We ran hybrid DFT (HSE06) on the B_Si defect (site 3 of 5) in Sn3Si5Ge8 [Pm, No. 6] (on 1 of 10 sublattice sites) and found that its theoretical widest gap near the Fermi level is 0.324 eV and its theoretical gap between filled and empty levels is 0.000 eV.

We ran HISS+SOC on the S_O defect (site 1 of 3) in ScLaGeO5 [C2/c, No. 15] (5% S doping) and found that its theoretical widest gap near the Fermi level is 4.643 eV and its theoretical gap between filled and empty levels is 4.643 eV.

When the In_Zn defect in ZnCu2SiSSe3 [Cm, No. 8] (on 1 of 4 sublattice sites) is calculated with mBEEF, the theoretical widest gap near the Fermi level is 0.493 eV and the theoretical gap between filled and empty levels is 0.000 eV.

When hexagonal LiO [P63/mmc] is calculated with DD-r2SCANH, the theoretical widest gap near the Fermi level is 7.041 eV and the theoretical gap between filled and empty levels is 7.041 eV. Experimentally, it has an optical gap of 3.0 eV (powder, 295 K, UV/Vis diffuse reflectance).

When the neutral Li_i defect in GaLaOSe2 [Pca21, No. 29] (simulation box of 40 atoms) is calculated with hybrid DFT (HSE06) (remark: doubtful: a missing or small moment may come from starting with too little spin, or none), the theoretical widest gap near the Fermi level is 1.692 eV and the theoretical gap between filled and empty levels is 0.000 eV.

When a neutral Cu vacancy in CuH3NCl [I213] (48-atom cell) is calculated with hybrid DFT (HSE06), the theoretical widest gap near the Fermi level is 3.921 eV and the theoretical gap between filled and empty levels is 0.000 eV.

We ran hybrid DFT (HSE06) on Al3InP3As [Pmm2, No. 25] and found that its theoretical widest gap near the Fermi level is 2.081 eV and its theoretical gap between filled and empty levels is 2.081 eV.

We ran hybrid DFT (HSE06) on the Nb_Ta defect in double perovskite TaAlSr2O6 [Fm-3m, No. 225] (on 1 of 4 sublattice sites) and found that its theoretical widest gap near the Fermi level is 4.933 eV and its theoretical gap between filled and empty levels is 4.933 eV.

We ran MGGAC on Bi substituting for Ge (site 3 of 3) in Sn2Ge3Te5 [R3m] (8.33% Bi) and found that its theoretical widest gap near the Fermi level is 0.394 eV and its theoretical gap between filled and empty levels is 0.000 eV.

We ran DSH on 2H-YCuO2 [P63/mmc] and found that its theoretical widest gap near the Fermi level is 4.937 eV and its theoretical gap between filled and empty levels is 4.937 eV. In experiments on YCuO2 (phase not stated), the optical gap is 3.5 eV.

We ran B3PW91 on fluorite NpO2 and found that its theoretical widest gap near the Fermi level is 2.563 eV, its theoretical gap between filled and empty levels is 2.563 eV and its largest spin moment on one atom is 3.018 μB. In experiments on NpO2 (Fm-3m), the band gap is 2.85 eV (film, 295 K, optical absorption).

We ran hybrid DFT (HSE06) on Al2GaP2As [Cm, No. 8] and found that its theoretical widest gap near the Fermi level is 2.150 eV and its theoretical gap between filled and empty levels is 2.150 eV.

We ran hybrid DFT (HSE06) on MnPbMg2O6 [R3, No. 146] and found that its theoretical widest gap near the Fermi level is 2.749 eV, its theoretical gap between filled and empty levels is 2.749 eV and its largest spin moment on one atom is 2.796 μB.

We ran DFT-PBEsol on the P_N defect (site 4 of 4) in Al4ZnGeN6 [Cm, No. 8] (on 1 of 18 sublattice sites) and found that its theoretical widest gap near the Fermi level is 2.150 eV and its theoretical gap between filled and empty levels is 2.150 eV.

We ran hybrid DFT (HSE06) on the S_O defect (site 1 of 3) in hexagonal perovskite Ta4Ba5O15 (on 1 of 15 sublattice sites) and found that its theoretical widest gap near the Fermi level is 3.265 eV and its theoretical gap between filled and empty levels is 3.265 eV. In the lab, Ta4Ba5O15 (P-3m1) shows an optical gap of 4.06 eV (undoped).

When the As_Zn defect in SnZnCu2S4 [I-4, No. 82] (on 1 of 4 sublattice sites) is calculated with PBEsol+D3(BJ), the theoretical widest gap near the Fermi level is 0.291 eV and the theoretical gap between filled and empty levels is 0.000 eV.